WMo$_2$AlC$_2$ (P6$_3$/mmc, no. 194) by HSE06 (remark: doubtful: it includes the strain energy of another functional's geometry) => E$_f$ 0.00 eV atom⁻¹
Hf$_2$N (R$\bar{3}$m, no. 166) by PET-OMAD-S (machine-learned potential) => bulk modulus B$_0$ 176 GPa
V$_6$Mo$_3$W (Amm2, no. 38) by r2SCAN => Mo–neighbour distance averaged over the 8 closest atoms 2.637 Å
KLi2P (Pmmn) by PBEsol+D3 => E$_f$ -0.60 eV atom⁻¹
Ca$_2$ThTe$_2$S$_2$ (Cmmm, no. 65) by SevenNet-0 (machine-learned potential) => mean atomic volume 31.3 Å³ per atom
Na$_3$InI$_6$ (R$\bar{3}$, no. 148) by r2SCAN => mean atomic volume 38.1 Å³ per atom
CsRb$_3$Se$_2$ (P$\bar{4}$m2, no. 115) by LDA => electron band mass 0.30 mₑ
Ca4SbCl5 (Immm) by HSE06 => calculated smallest valence-to-conduction band gap at the same k-point 2.057 eV
In$_2$Te$_5$ (C2/m, no. 12), +0.75% axial strain in the [010] direction by LDA => E$_{strained}$ − E$_{unstrained}$ 0.280 meV/atom, tension-positive uniaxial stress 0.360 GPa
SbSBr (C2/m, no. 12), under 2 GPa pressure by r2SCAN+D3(BJ) => calculated smallest valence-to-conduction band gap at the same k-point 1.785 eV [measured: SbSBr (Pnma) at ambient pressure: optical gap = 2.2 eV (approximate, light absorption)]
YAg$_2$In$_4$ (P4/mmm, no. 123), cell parameters taken from ScAg$_2$In$_4$ by PBEsol => phonon resistivity ρ$_{ph}$ perpendicular to c at T = 300 K 15.68 μΩ cm, phonon-induced electrical resistivity in the c direction at 300 K 23.57 μΩ cm, dimensionless electron–phonon coupling λ$_{el}$-ph 0.413, electron MFP at 300 K 9.681 nm
TiAs2O6F2 (P-3m1) by optB86b-vdW (remark: doubtful: it includes the strain energy of another functional's geometry) => E$_f$ -1.94 eV atom⁻¹
LuTi2Ga4 (I4/mmm), +3.6% uniaxial strain along [001], other dimensions held by PBEsol => calculated electronic band gap 0.00 eV
Hf$_2$TaMoC$_4$ (I4/mmm, no. 139) by PBEsol+DMFT => maximum dynamically screened moment of a d shell in the paramagnetic state 0.166 Bohr magnetons, maximum equal-time d-shell moment 1.745 Bohr magnetons, quasiparticle mass enhancement 1/Z 1.069
KSO$_4$ (P$\bar{1}$, no. 2) by LDA => calculated electronic band gap 3.78 eV
In$_3$GaS$_3$Se$_3$ (R3, no. 146) by PBEsol => a-axis lattice constant 6.632 Å, c lattice constant 17.83 Å, mass per unit volume 5.482 g/cm3, avg. NN distance r$_{NN}$ 2.558 Å
CoPdAgIn (Pmmm, no. 47), +4.5% shear, axes [001] and [010] by PBEsol+DMFT => maximum dynamically screened moment of a d shell in the paramagnetic state 1.634 Bohr magnetons, maximum equal-time d-shell moment 1.855 Bohr magnetons, quasiparticle mass enhancement 1/Z 7.388
ZrInSe (P4/nmm, no. 129) by r2SCAN+rVV10 => mean atomic volume 21.7 Å³ per atom
ScNbO$_4$ (Cmc2$_1$, no. 36) by DD-r2SCANH => calculated smallest valence-to-conduction band gap at the same k-point 5.283 eV [measured: ScNbO4 (monoclinic wolframite-type, P2/c): band gap = 4.8 eV (powder, UV-vis diffuse reflectance)]
InAsO$_4$ (Cmcm, no. 63) by PBEsol => electron band mass 0.28 mₑ
D022 TaNi$_3$ (I4/mmm, no. 139), -2.4% equibiaxial strain in (100) by PET-OMat-S (machine-learned potential) (remark: without LO-TO splitting) => maximum zone-center phonon frequency (no LO-TO splitting) 255 cm^-1
SrCu2O2 (I41/amd) by PBEsol => mean atomic volume 14.4 Å³ per atom
LaTi$_2$CoIr (Cmcm, no. 63) by r2SCAN+rVV10 => electronic density of states near the Fermi level (within about 0.2 eV) 0.895 states/eV per atom
SSeSn₄Te₂ (R3m), (112̄0) in-plane biaxial strain of +3.6% by PET-OMat-S (machine-learned potential) (remark: doubtful: the cells may differ in a second way, such as a distortion that only some of them made, so their differences needn't come from the stated change; without LO-TO splitting) => maximum zone-center phonon frequency (no LO-TO splitting) 187 cm^-1
Ca2Ge4AsP3 (Pm), +4.5% shear strain between [010] and [001] by HSE06 => electronic density of states near the Fermi level (within about 0.2 eV) 0.050 states/eV per atom
Al$_2$NP (Pmm2, no. 25) by MACE-MPA-0 (machine-learned potential) => bulk modulus B$_0$ 116 GPa
ZrPtS$_2$Se$_2$ (C2/m, no. 12) by rVV10 => G$_{VRH}$ 19.15 GPa, modulus of elasticity (Hill average) 48.57 GPa, Poisson's ratio from the Hill-averaged bulk and shear moduli 0.268
AgIn$_3$Sb$_2$Te$_2$ (P$\bar{4}$m2, no. 115), +2% equibiaxial strain in (001) by BLYP => E$_{strained}$ − E$_{unstrained}$ 3.796 meV/atom, mean biaxial stress (tension positive) 0.783 GPa
Pb$_4$SSe$_2$Te (P4/mmm, no. 123) by PET-MAD-S 1.6 (machine-learned potential) => G$_{VRH}$ 20.49 GPa, modulus of elasticity (Hill average) 53.43 GPa, single-crystal elastic constant C11 73.43 GPa, single-crystal elastic constant C12 49.01 GPa, single-crystal elastic constant C13 12.69 GPa, single-crystal elastic constant C33 113.6 GPa
SrCa$_5$P$_3$At$_3$ (Cm, no. 8), under 4.5 GPa pressure by PET-MAD-S 1.6 (machine-learned potential) => mean atomic volume 28.6 Å³ per atom
MgMo$_2$O$_4$ (Fd$\bar{3}$m, no. 227), under 6 GPa pressure by PET-OMAD-S (machine-learned potential) => mean atomic volume 10.6 Å³ per atom
A15 V3Pt (Pm-3n), -0.75% uniaxial strain along [110] by CHGNet 0.3.0 (machine-learned potential) => E$_{strained}$ − E$_{unstrained}$ -0.042 meV/atom, tension-positive uniaxial stress -0.091 GPa